1. LaY2W2N7 in Cmc21, no. 36, (010) slab: r2SCAN ionization potential 5.3 eV
2. Ag2CrO4 in Fddd, no. 70, (001) slab, non-spin-polarized: r2SCAN ionization potential 6.1 eV
3. Mg2Ni3O6 in C2/m, no. 12, (10-1) slab: r2SCAN ionization potential 5.0 eV
4. Er2GeI2 in R-3m, no. 166, (0001) slab: r2SCAN+rVV10 (remark: 4f levels left out) ionization potential 4.7 eV
5. rock-salt BaO, (100) slab: r2SCAN+rVV10 ionization potential 3.2 eV; vs experiment: BaO (Fm-3m): ionisation energy 5 eV (photoemission threshold)
6. Li2PrAlO4 in I-42m, no. 121, (001) slab: LDA (remark: 4f levels left out) ionization potential 5.0 eV
7. Sr3BSbN2 in P212121, no. 19, (100) slab: r2SCAN+rVV10 ionization potential 3.1 eV
8. K3Zn3As2P in Cmcm, no. 63, (302) slab: r2SCAN ionization potential 3.7 eV
9. SrBi2O4 in C2/c, (10-1) surface: r2SCAN+U ionization potential 5.2 eV
10. KNbO2 in R3m, (11-20) surface: r2SCAN ionization potential 1.4 eV
11. Ba2SrH4Cl2 in I4/mmm, (001) surface: r2SCAN ionization potential 5.4 eV
12. SnO2 in Pbcn, no. 60, (110) slab: r2SCAN+rVV10 ionization potential 7.2 eV; vs experiment: SnO2 (P42/mnm): ionisation energy 7.9 eV (valence band maximum relative to vacuum)
13. MgZn4S5 in P3m1, (11-20) surface: r2SCAN ionization potential 6.3 eV
14. Ba2SrLa2Al2O9 in I4/mmm, no. 139, (001) slab: r2SCAN ionization potential 2.4 eV
15. Na2Li2Sr2CaSi2N6 in Cm, no. 8, (010) slab: r2SCAN ionization potential 2.4 eV
16. Cs2K3Mg4F13 in I4/mmm, no. 139, (100) slab: r2SCAN+rVV10 ionization potential 6.6 eV
17. BaIn2O4 in Pnma, no. 62, (100) slab: r2SCAN ionization potential 3.3 eV
18. Co2AsP3 in P21, no. 4, (100) slab, non-spin-polarized: r2SCAN ionization potential 5.2 eV
19. Ga3Se2S in Cmcm, (001) surface: r2SCAN+rVV10 ionization potential 5.9 eV
20. BaAuSb in P63/mmc, no. 194, (11-24) slab: r2SCAN ionization potential 3.5 eV
21. KNaBa2B12Se2 in I-4m2, no. 119, (001) slab: r2SCAN ionization potential 1.0 eV
22. LiAg2VO4 in I-42m, no. 121, (110) slab: r2SCAN ionization potential 6.6 eV
23. NaCl-type SnSe, (100) slab: r2SCAN+rVV10 ionization potential 4.0 eV; vs experiment: SnSe (orthorhombic (GeS-type, Pnma)): ionisation energy 4.92 eV ((100) face, XPS secondary cut-off)
24. wurtzite BAs in P63mc, (10-10) surface: r2SCAN ionization potential 4.8 eV